Simulation summary

the Sr-Cu-Ga compound Sr₂CuGa [No. 38] was studied in r²SCAN, where its net magnetic moment equals 0.00 μB per atom.

Within r²SCAN+rVV10, the magnesium tin oxide MgSn₂O₃ [No. 63] is found to have a formation energy of -1.86 eV per atom.

The (-111) surface of RbSbBrF3 [P-1] was studied in r²SCAN+rVV10, where its surface energy equals 0.28 J/m².

A (110) slab of AuCu3-type YPt₃ was studied in r²SCAN, where its surface energy equals 1.88 J/m².

BaCu₂SiS₄ [No. 23] was studied in r²SCAN+rVV10, where its volume equals 21.7 Å³ per atom.

ZnB2C8N8 [P-3m1] was studied in r²SCAN+rVV10, where its density equals 1.73 g/cm³, its energy above competing phases equals 556 meV/atom and its cohesive energy equals 5.80 eV/atom.

the titanium zinc boride Ti₂ZnB₂ [No. 65] was studied in r²SCAN, where its theoretical band gap equals 0.00 eV.

Within r²SCAN, the (213) surface of MgBeSn2P4 [I-4] (remark: may be polar) is found to have a surface energy of 0.94 J/m².

Within r²SCAN, the calcium cadmium zinc oxide CaCdZn₂O₄ [No. 121] is found to have a lattice thermal conductivity in its best direction at 300 K by the Boltzmann equation in r2SCAN of 11.32 W/(m K).

Within r²SCAN, the manganese gallium germanide MnGaGe [No. 129] is found to have a density of 6.73 g/cm³, an energy above competing phases of 38 meV/atom, a cohesive energy of 3.43 eV/atom and a states at Fermi level of 0.43 per eV per atom.

the potassium phosphide KP [No. 19] was studied in r²SCAN's bands fitted to HSE06's (with spin-orbit coupling), where its band gap of the bands used, in HSE06 with spin-orbit coupling equals 1.77 eV.

the hafnium tin oxide HfSnO₄ [No. 13] (temperature: 300) was studied in r²SCAN, where its lattice thermal conductivity in its best direction at 300 K by the Boltzmann equation in r2SCAN equals 18.15 W/(m K), its mean lattice thermal conductivity with one isotope of each element at 300 K by the Boltzmann equation in r2SCAN equals 16.02 W/(m K), its share of the heat-carrying phonons' scattering that is by four-phonon collisions at 300 K by the Boltzmann equation in r2SCAN equals 2.6 %, its free path beyond which half of the heat is carried at 300 K by the Boltzmann equation in r2SCAN equals 74.2 nm, its lattice thermal conductivity along a at 300 K by the Boltzmann equation in r2SCAN equals 16.77 W/(m K) and its lattice thermal conductivity along b at 300 K by the Boltzmann equation in r2SCAN equals 12.81 W/(m K).

Within PBEsol, chalcopyrite AgGaS₂ (temperature: 300) is found to have a lattice thermal conductivity in its best direction at 300 K by the Boltzmann equation in PBEsol of 1.44 W/(m K), a mean lattice thermal conductivity with one isotope of each element at 300 K by the Boltzmann equation in PBEsol of 1.39 W/(m K), a share of the heat-carrying phonons' scattering that is by four-phonon collisions at 300 K by the Boltzmann equation in PBEsol of 30.9 %, a free path beyond which half of the heat is carried at 300 K by the Boltzmann equation in PBEsol of 17.9 nm, a lattice thermal conductivity along a at 300 K by the Boltzmann equation in PBEsol of 1.44 W/(m K) and a lattice thermal conductivity along b at 300 K by the Boltzmann equation in PBEsol of 1.44 W/(m K). In the lab, it shows a thermal conductivity of 1.5 W/(m K) (in the basal plane, 300 K).

Sb10Se3 [R-3m] was studied in r²SCAN (remark: only rough, in a semimetal), where its ratio of the second-greatest to the greatest of the three principal plasma energies equals 1.

the vanadium boride VB [No. 62] was studied in r²SCAN, where its formation energy equals -0.91 eV per atom. Experiment gives VB (Cmcm) a formation enthalpy of -138.49 kJ/mol (298 K).

the barium niobium oxide Ba₃Nb₂O₈ [No. 148] was studied in r²SCAN, where its formation energy equals -3.16 eV per atom.

Within r²SCAN+rVV10, AgInSiSe4 [I-4] is found to have a formation energy of -0.52 eV per atom.

the palladium telluride PdTe₂ [No. 164] was studied in the Boltzmann equation for a metal (r²SCAN, scaled by Ziman's formula, with PBEsol's spin-orbit correction), where its phonon-limited resistivity at 77 K by Ziman's formula in r2SCAN, with any correction for spin-orbit coupling equals 5.72 μΩ cm.

the magnesium vanadium boride MgVB₄ [No. 191] (start: r²SCAN) was studied in G₀W₀@r²SCAN, where its lifetime of electrons at 2 eV by G0W0 equals 3.6 fs, its inelastic mean free path of electrons at 2 eV by G0W0 equals 1.5 nm, its lifetime of holes at 2 eV by G0W0 equals 7.9 fs, its inelastic mean free path of holes at 2 eV by G0W0 equals 4.3 nm and its inelastic mean free path of electrons at 5 eV by G0W0 equals 1.0 nm.

monoclinic AlNbO₄ was studied in GLLB-SC, where its theoretical band gap in GLLB-SC equals 6.09 eV.

MgNiGe2O6 [C2/c] was studied in Boltzmann equation in r²SCAN, where its share of the lattice thermal conductivity that is tunnelling between modes at 300 K by the Boltzmann equation in r2SCAN equals 3.21 % and its mean width of the phonons, as a share of their frequency, at 300 K by the Boltzmann equation in r2SCAN equals 1.20 %.

the magnesium platinum silicide Mg₂PtSi [No. 194] was studied in the Boltzmann equation for a metal (r²SCAN, scaled by Ziman's formula, with PBEsol's spin-orbit correction), where its phonon-limited resistivity at 77 K by Ziman's formula in r2SCAN, with any correction for spin-orbit coupling equals 1.98 μΩ cm.

The (20-21) surface of V2GaC [P63/mmc] was studied in r²SCAN, where its surface energy equals 2.24 J/m².

CuP₃O₉ [No. 19] was studied in r²SCAN+U, where its net magnetic moment equals 0.15 μB per atom.

Within r²SCAN, Ge₂TeS [No. 166] is found to have a net magnetic moment of 0.00 μB per atom.

Hf3SnO8 [P2] was studied in Boltzmann equation in r²SCAN, where its share of the lattice thermal conductivity that is tunnelling between modes at 300 K by the Boltzmann equation in r2SCAN equals 3.00 %, its ratio of the best direction's lattice thermal conductivity to the worst's at 300 K by the Boltzmann equation in r2SCAN equals 1.55, its lattice thermal conductivity in its worst direction at 300 K by the Boltzmann equation in r2SCAN equals 8.48 W/(m K), its mean width of the phonons, as a share of their frequency, at 300 K by the Boltzmann equation in r2SCAN equals 1.30 %, its mean lattice thermal conductivity at 300 K by the Boltzmann equation in r2SCAN equals 11.41 W/(m K) and its mean lattice thermal conductivity in r2SCAN at 300 K in grains of 20 nm equals 4.21 W/(m K).

Within r²SCAN, harmonic, BaPdGe2 [Cmcm] is found to have a lowest optical phonon at Γ (negative if imaginary) by r2SCAN of 74 cm⁻¹, a highest phonon at Γ without the LO shift by r2SCAN of 204 cm⁻¹, a lowest phonon among the waves that double the cell (negative if imaginary) by r2SCAN of 38 cm⁻¹, a most imaginary phonon (negative, or 0 if there is none) by r2SCAN of 0 cm⁻¹, a top of the phonon spectrum by r2SCAN of 207 cm⁻¹ and a mean phonon frequency by r2SCAN of 114 cm⁻¹.

the gadolinium molybdenum oxide Gd₂MoO₆ [No. 15] was studied in r²SCAN+U with independent particles and r²SCAN+U's gap, at 589 nm, where its birefringence at 589 nm, if that lies below the direct gap equals 0.133 and its refractive index at 589 nm, if that lies below the direct gap equals 2.37.

Within r²SCAN, the yttrium germanide Y₃Ge₅ [No. 190] is found to have a logarithmic mean energy of the phonons that couple in r2SCAN of 14.3 meV and a product of λ and the phonons' mean square energy in r2SCAN of 89 meV².

the indium gallium sulfide In₂GaS₄ [No. 227] was studied in r²SCAN, where its shear modulus equals 20.4 GPa and its Young's modulus equals 55.8 GPa.

Within r²SCAN, the cerium ruthenium germanide CeRu₂Ge₂ [No. 139] is found to have a density of 8.87 g/cm³, an energy above competing phases of -66 meV/atom, a cohesive energy of 5.58 eV/atom and a states at Fermi level of 0.58 per eV per atom.

Sc3ZnC [Pm-3m] was studied in r²SCAN, where its shear modulus equals 74 GPa and its Young's modulus equals 178 GPa.